Calculated properties

Compound & Space group & Theory & Remark & Formation energy [eV per atom] & measured \\
\hline
HfTaC₂ & P4/mmm, tetragonal & rSCAN & doubtful: it includes the strain energy of another functional's geometry & -0.97 & - \\
WTiSi & P3m1, trigonal & r²SCAN & - & 0.07 & - \\
VTaC & P3m1, trigonal & TPSS & doubtful: it includes the strain energy of another functional's geometry & -0.56 & - \\
L12 Rh₃Nb & - & PBEsol & - & -0.55 & - \\
C15 Mo₂Zr & Fd-3m, cubic & PET-OMat-S (machine-learned potential) & - & -0.13 & formation enthalpy = -17.4 kJ/mol (powder, high-temperature direct synthesis calorimetry) \\
Ni₂HfSi₂ & I4/mmm, tetragonal & r²SCAN & doubtful: it includes the strain energy of another functional's geometry & -0.78 & - \\
WTaCSi & Pmm2 & revTPSS & doubtful: it includes the strain energy of another functional's geometry & -0.10 & - \\
Al₃NiPtCo & P4mm, tetragonal & PET-OMat-S (machine-learned potential) & - & -0.72 & - \\